Calculated properties

PBEsol gives δ′-Ti2N an a of 4.106 Å, a lattice constant c of 8.775 Å, a crystallographic density D_x of 4.927 g/cm3, a mean nearest-neighbour (NN) spacing of 2.030 Å, a distance from nitrogen to the closest atom in its first coordination shell of 2.030 Å and a maximum first-shell N–neighbour separation r_max of 2.059 Å. Experimentally, it has a = 4.14, c = 8.805 Å (α, tetragonal). Experimentally, Ti2N (P42/mnm) has a density of 4.913 g/cm³ (X-ray density).
PET-OMAD-S (machine-learned potential) gives Pd2PtHfGe2 [P2/m, No. 10] an average volume per atom of 15.9 A^3/atom.
PBEsol gives Ba2GaTaO6 [P4/mmm] (-1.2% biaxial strain in the (100) plane) a lattice constant c of 8.054 Å, a crystallographic density D_x of 8.009 g/cm3, a mean nearest-neighbour (NN) spacing of 2.121 Å, a distance from gallium to the closest atom in its first coordination shell of 1.980 Å and a strain perpendicular to the (100) plane of 0.763 %.
PBE gives GaIn5P6 [Pm, No. 6] a crystallographic density D_x of 4.519 g/cm3, a mean nearest-neighbour (NN) spacing of 2.511 Å, an a of 7.202 Å, a lattice parameter b of 4.157 Å, a lattice constant c of 10.18 Å and a β (conventional cell) of 90.04 degrees.
PBE+U gives SnMnO3 [R-3, No. 148] (with the lattice vectors of MnGeO3) a calculated direct band gap of 1.458 eV.
PBEsol gives Au3In3N2Bi2 [P4mm, No. 99] a mean density of states in a window of roughly ±0.2 eV centred on E_F of 0.428 states/eV per atom.
SevenNet-0 (machine-learned potential) predicts that Zr4Hf2CO5 [P3m1, No. 156] (remark: without LO-TO splitting) has a highest Γ-point phonon frequency of 501 cm⁻¹.
PBE predicts that zinc blende InP ((001)-plane biaxial strain: +1%, cell clamped out of plane) has a calculated band gap of 0.29 eV. When unstrained InP (zinc blende, F-43m) is measured, the band gap is 1.34 eV (300 K).
PBEsol predicts that NiAs-type TiS has a mean density of states in a window of roughly ±0.2 eV centred on E_F of 0.608 states/eV per atom and a mean Fermi velocity ⟨v_F⟩ of 2.705 10⁵ m/s.
optB88-vdW gives ReIrCu2N6 [R-3] (at 8 GPa) a mean density of states in a window of roughly ±0.2 eV centred on E_F of 0.582 states/eV per atom.
PBEsol gives FeNiSi4 [P4/mmm] a mean density of states in a window of roughly ±0.2 eV centred on E_F of 0.434 states/eV per atom, a G_H of 65.75 GPa, a Hill-averaged Young's modulus of 176.2 GPa, an elastic stiffness c11 of 283.9 GPa, an elastic stiffness c12 of 107.2 GPa and an elastic stiffness c13 of 157.2 GPa.
PBEsol predicts that Au3Ag5Sn8 [Pm] has an average volume per atom of 22.5 A^3/atom.
PBEsol predicts that V2LaLiO7 [I-4m2, No. 119] (uniaxially strained by +3% along [110], zero transverse strain) has a strain energy of 7.492 meV per atom and a uniaxial stress (tension positive) of 7.038 GPa.
HSE06 gives ZrSrO3 [P6_3/mmc, No. 194] a calculated band gap of 4.94 eV.
rigid-ion Morse (force field) gives SnGe2O6 [C2, No. 5] (biaxially strained by -2% in the (010) plane) an average in-plane normal stress (+ tensile, − compressive) of -0.723 GPa.
PBEsol gives NiCo5Fe2 [P4/mmm, No. 123] (uniaxial strain ∥ [001]: -1%) a calculated band gap of 0.00 eV.
r²SCAN predicts that Ti2Te3 [P-31c] (+1.6% uniaxial strain along [0001]) has an average lateral strain of -0.428 %.
r²SCAN predicts that WZrHf2C4 [C2/m, No. 12] (biaxially strained by -0.5% in the (100) plane) has an a of 10.76 Å, a lattice parameter b of 3.213 Å, a lattice constant c of 5.562 Å, a crystallographic density D_x of 11.92 g/cm3, a mean nearest-neighbour (NN) spacing of 2.246 Å and a distance from zirconium to the closest atom in its first coordination shell of 2.298 Å.
PBEsol predicts that SnTiSr2O6 [Fm-3m, No. 225] has a formation energy from the elements of -2.76 eV per atom.
PBE gives GaAl2P3 [Imm2, No. 44] an average volume per atom of 21.1 A^3/atom.
MACE-MPA-0+D3(BJ) (machine-learned potential) predicts that SnCsClBr2 [P4/mmm, No. 123] has a G_H of 10.73 GPa, a Hill-averaged Young's modulus of 27.49 GPa, an elastic stiffness c11 of 48.07 GPa, an elastic stiffness c12 of 5.82 GPa, an elastic stiffness c13 of 7.91 GPa and an elastic stiffness c33 of 49.09 GPa.
r²SCAN gives B2 AlIr (under 6 GPa) an a of 2.972 Å, a crystallographic density D_x of 13.87 g/cm3, a mean nearest-neighbour (NN) spacing of 2.573 Å, a distance from aluminum to the closest atom in its first coordination shell of 2.573 Å, a maximum first-shell Al–neighbour separation r_max of 2.573 Å and a ΔV/V of -2.223 %. As measured, AlIr (Pm-3m) at ambient pressure has a = 2.987 Å. As measured, AlIr (Pm-3m) at ambient pressure has a density of 13.709 g/cm³ (X-ray).
SevenNet-0 (machine-learned potential) gives InGa4Al3N8 [Cm] a G_H of 89.29 GPa, a Hill-averaged Young's modulus of 230.1 GPa, a Hill-averaged Poisson ratio of 0.289, a Vickers hardness H_V from an empirical formula of 13.48 GPa, a polycrystalline longitudinal sound velocity of 7.625 km s⁻¹ and a S-wave velocity of the polycrystalline material of 4.156 km s⁻¹.
PBE gives B20 CoSi [P213] an average volume per atom of 10.9 A^3/atom.
LAK gives MoTiNbN3 [Amm2, No. 38] (biaxially strained by +1.6% in the (001) plane) a mean density of states in a window of roughly ±0.2 eV centred on E_F of 0.081 states/eV per atom.
PBE gives AlScLu2O6 [P4/mmm, No. 123] (with the lattice vectors of La2ScAlO6) a calculated direct band gap of 2.507 eV.
Tersoff (force field) predicts that SiO2 [P1, No. 1] has an average volume per atom of 18.6 A^3/atom. Experiment gives it a volume of 14.74 Å³/atom (diffraction).
revPBE gives BiLiK2I6 [Fm-3m, No. 225] a calculated direct band gap of 2.220 eV.
PBEsol predicts that CoNaCs2F6 [Fm-3m, No. 225] (uniaxial strain ∥ [111]: -0.5%) (remark: doubtful: the average over energy may be far from the value at the Fermi level itself, and can even change the other way) has a mean density of states in a window of roughly ±0.2 eV centred on E_F of 0.751 states/eV per atom.
vdW-DF-cx gives Ti2CaBaO6 [Fm-3m, No. 225] ((111)-plane biaxial strain: +1.5%, cell clamped out of plane) (remark: doubtful: the result may have an error that comes from the set-up or the analysis) an electron effective mass of 0.59 m_e.
r²SCAN gives TaRuCN [P6_3mc, No. 186] (with the lattice vectors of RuMoCN) a mean density of states in a window of roughly ±0.2 eV centred on E_F of 0.627 states/eV per atom.
rigid-ion Morse (force field) gives Zn3MgO4 [Cm, No. 8] (biaxially strained by -2.4% in the (100) plane) (remark: without LO-TO splitting) a highest Γ-point phonon frequency of 674 cm⁻¹.